{"formula": "Sb2Se2Te", "sg": "R-3m", "experiment": "Sb2Se2Te (R3m): volume 28.79 Å³/atom (diffraction)", "xc": "r2SCAN+D3(BJ)", "V/N [A^3/atom]": 29}
{"formula": "LaAu2Cu2", "sg": "I4/mmm", "xc": "r2SCAN meta-GGA", "V/N [A^3/atom]": 20}
{"formula": "Hf2RuIr", "sg": "Fm-3m", "xc": "rev-vdW-DF2", "V/N [A^3/atom]": 17}
{"formula": "AuIn2", "sg": "Fm-3m", "case": "-1.5% uniaxial strain along [111]", "experiment": "unstrained AuIn2 (Fm-3m): volume 22.91 Å³/atom (diffraction)", "xc": "GGA-PBEsol", "V/N [A^3/atom]": 23}